Calculated properties

cesium nickel fluoride (Cs2NiF5) (P4/mmm, tetragonal), ε = -3.6% along [001], all other strain components zero by PBEsol+U -> net magnetic moment μ 0.00 μ_B/atom
Co2FeAl (Fm-3m), -1.2% uniaxial strain along [001] by PBEsol -> net magnetic moment μ 1.23 μ_B/atom [observed: unstrained Co2FeAl (Heusler, Fm-3m): saturation moment per atom = 1.3 μB]
GdGa3O6 (R3), -2.4% uniaxial strain along [0001] by r2SCAN -> net magnetic moment μ 0.70 μ_B/atom
SrMn2P2 (P-3m1), on the lattice of CaMn2P2 by HSE06 (remark: doubtful: it relaxed to a cell whose proportions differ from the given one's by over 8%) -> net magnetic moment μ 2.00 μ_B/atom
Co2As2O7 (C2/m, monoclinic), at a pressure of 15 GPa by PBEsol+SOC -> net magnetic moment μ 0.54 μ_B/atom
Nb4V2CN (P-3m1, trigonal) by HSE06 -> net magnetic moment μ 0.54 μ_B/atom
Nb2VCu intermetallic (Ama2, orthorhombic) by PBEsol -> net magnetic moment μ 0.17 μ_B/atom
NiCu intermetallic (Amm2, orthorhombic), cell parameters taken from RhCu by r2SCAN+rVV10 -> net magnetic moment μ 0.25 μ_B/atom
Fe2Al3 (P-3m1) by PBEsol+SOC (remark: not the ground state) -> net magnetic moment μ 0.71 μ_B/atom
manganese chromium selenide (MnCr2Se4) (P-1, triclinic), biaxial ε∥ = -3%, (001) plane by r2SCAN -> net magnetic moment μ 0.00 μ_B/atom
Fe7Ga intermetallic (Fm-3m, cubic) by MS-B86bl -> net magnetic moment μ 2.32 μ_B/atom
Ti3RuAg4 (P4/mmm) by PBEsol+SOC -> net magnetic moment μ 0.09 μ_B/atom
chromium tungsten antimonide (Cr3WSb8) (P422, tetragonal), biaxial ε∥ = -2.4%, (110) plane by PBEsol -> net magnetic moment μ 0.53 μ_B/atom
VFe2 (I4/mmm) by BLYP (remark: doubtful) -> net magnetic moment μ 1.08 μ_B/atom
CrS (P63/mmc), on the lattice of CrSe by r2SCAN+rVV10 -> net magnetic moment μ 2.00 μ_B/atom
B2 CoSi by r2SCAN+SOC -> net magnetic moment μ 0.46 μ_B/atom
MnFeNiGa intermetallic (F-43m, cubic) by HSE06 -> net magnetic moment μ 1.86 μ_B/atom [observed: saturation moment per atom = 0.8625 μB (5 K, SQUID magnetometry)]
MnNi3Ga2 intermetallic (P-3m1, trigonal), +1.5% biaxial strain parallel to (0001), zero out-of-plane strain by PBEsol -> net magnetic moment μ 0.65 μ_B/atom
MnZn3N (P4/mmm) by PBEsol -> net magnetic moment μ 0.57 μ_B/atom
delafossite CuFeO2 (R-3m, rhombohedral) by r2SCAN+rVV10 -> net magnetic moment μ 1.25 μ_B/atom [observed: saturation moment per atom = 1.25 μB (delafossite, rhombohedral, powder, in a saturating field, 8 K, pulsed-field magnetization)]
iron zinc germanide (Fe6ZnGe) (P4/mmm, tetragonal), biaxial ε∥ = -1.6%, (001) plane by OFR2 -> net magnetic moment μ 1.77 μ_B/atom
cubic perovskite LaFeO3 by PBEsol -> net magnetic moment μ 0.55 μ_B/atom [observed: LaFeO3 (orthorhombic perovskite, Pnma): saturation moment per atom = 0.0088 μB (single crystal, in a saturating field, weak ferromagnetic moment of canted antiferromagnet)]
manganese tin sulfide (Mn2SnS4) (Cmmm, orthorhombic) by r2SCAN -> net magnetic moment μ 0.00 μ_B/atom
KMnF2Cl2 (P4/mmm, tetragonal) by r2SCAN+SOC -> net magnetic moment μ 0.67 μ_B/atom
BaOsAsO6 (P312, trigonal) by PBEsol (remark: not the ground state; doubtful: two programs disagree under PBEsol) -> net magnetic moment μ 0.16 μ_B/atom
PdFeOTe (P4/nmm, tetragonal), -1% uniaxial strain parallel to [110] by optB88-vdW+U -> net magnetic moment μ 1.03 μ_B/atom
K2FeGeTe4 (I-42m, tetragonal) by PBEsol -> net magnetic moment μ 0.50 μ_B/atom
manganese indium gallium telluride (MnInGaTe4) (I-4, tetragonal) by M05-2X (remark: not the ground state) -> net magnetic moment μ 0.71 μ_B/atom
ordered CoNiGe0.5Si0.5 (P4mm, tetragonal) by PBEsol -> net magnetic moment μ 0.11 μ_B/atom
Mn3PtN antiperovskite by revTPSS (remark: not the ground state) -> net magnetic moment μ 1.98 μ_B/atom
LaNiO2 (P4/mmm), -0.8% biaxial strain in the (001) plane by HSE06 -> net magnetic moment μ 0.24 μ_B/atom
Ta3OsRu2Fe3Zn3 (Imm2) by PBEsol -> net magnetic moment μ 0.18 μ_B/atom